Simulation summary

formula  symmetry  system  method  remark  result  experiment
BiCaO₃  P2₁/c  -  HSE06  -  heat of formation -1.8 eV per atom  -
SnMgDy₂O₆  P2₁/c  -  HSE06  4f levels left out  calculated min. direct gap 5.87 eV  -
As₂TeS₆  C2/m  (010) slab  r2SCAN+D4  -  WF 5.3 eV  -
orthorhombic AlLuO₃  -  (010) slab  band alignment in G0W0 (on r2SCAN's bands)  -  G0W0 ionization potential 7.38 eV; EA (G0W0) -1.42 eV  -
ReLi₂Br₆  P-31m  -  r2SCAN+rVV10  -  shear modulus G 9 GPa; elastic modulus (E) 23 GPa  -
MgCd4Te5  I-4m2  -  r2SCAN+rVV10  -  total magnetic moment per atom 0.0 μB/atom  -
LaBaSi₂  Cmcm  -  r2SCAN  -  average energy of a set of vacancies 1.62 eV  -
Sc3N2  C2/m  (401) surface  r2SCAN  -  surface formation energy 1.9 J m-2  -
AgZn18W17N36  P-6m2  -  r2SCAN  -  density 11.41 g/cc; energy relative to the most stable decomposition products 129 meV atom⁻¹; cohesive energy 5.00 eV per atom  -
purple plague (AuAl2)  Fm-3m  (111) surface  r2SCAN  -  surface formation energy 1.2 J m-2  -
Mo₂PrKO₈  C2/c  -  HSE06  4f levels left out  calculated min. direct gap 4.94 eV; calculated electronic band gap Eg with SOC included 4.83 eV  -
Ni₄Li₃SbO₈  C2/m  (100) slab  r2SCAN+U  may be polar  surface formation energy 1.3 J m-2  -
Ti₃Zr₂Pb₅O₁₅  Amm2  -  HSE06  -  mean atomic volume 14 Å³/atom  -
Cr₂V₃  I4/mmm  (101) slab  r2SCAN  -  surface formation energy 2.7 J m-2  -
Zr2InC MAX phase  P63/mmc  neutral C vacancy  r2SCAN  -  change in total cell magnetization due to one vacancy 0.00 μB  -
In2GeSe  I-42d  -  HSE06  -  calculated min. direct gap 0.49 eV  -
V6Si5  Ibam  (010) surface  r2SCAN  -  WF 4.5 eV  -
Ga4SnSb2Te  I-42m  -  r2SCAN  -  density 5.43 g/cc; energy relative to the most stable decomposition products 18 meV atom⁻¹; cohesive energy 2.96 eV per atom  -
ScCuZn  Amm2  (111) surface  r2SCAN  -  surface formation energy 1.6 J m-2  -
Cr₃Ta₂Si  P6₃/mmc  (10-13) slab, nonmagnetic calculation  r2SCAN  -  surface formation energy 3.4 J m-2  -
PdSr₄Ba₁₁O₁₆  I4/mmm  -  PBEsol  -  total magnetic moment per atom 0.0 μB/atom  -
Mn₄ZrYGe₄  P4/mmm  -  r2SCAN  -  total magnetic moment per atom 0.0 μB/atom  -
Ag₄Lu  I4/m  (231) slab  r2SCAN  -  WF 4.1 eV  -
CuGaTeSe  I212121  Pt on Ga's site  the study of a defect (r2SCAN+rVV10, against HSE06's band edges)  -  E_f(defect) at EF = (EV + EC)/2 for the most favorable chemical potentials 1.85 eV  -
Al₃FeTa₂  P6₃/mmc  -  r2SCAN  -  heat of formation -0.4 eV per atom  -
PtGa  P63/mmc  -  PBEsol  -  density 13.19 g/cc; energy relative to the most stable decomposition products 26 meV atom⁻¹; density of states at the Fermi level 0.24 per eV per atom  -
NiDy₂BaO₅  Immm  -  r2SCAN+U  -  mean atomic volume 14 Å³/atom  volume = 13.75 Å³/atom (diffraction)
Zr3TiO8  I-42m  interstitial Zn  r2SCAN, against HSE06's band edges  -  ionization energy of the deepest defect level, measured from the nearer band edge 1.08 eV  -
ZrGa₅La₃O₁₄  P321  -  DD-RSH-CAM with spin-orbit coupling  -  calculated Eg^dir − Eg (DD-RSH-CAM) 0.08 eV  -
Zr₃ScSb₂  I4mm  Oᵢ  r2SCAN  -  binding energy Eb of one inserted O atom 4.99 eV; relaxation volume of one O interstitial 6.5 Å³; change in the cell's net magnetic moment due to a single oxygen interstitial 0.00 μB  -
ZnIn4P4S  R3m  -  r2SCAN+rVV10  -  mean atomic volume 24 Å³/atom  -
GdCuAl  P-62m  -  r2SCAN, for its lowest face  -  E_surf 1.29 J m-2; electron work function 3.66 eV  -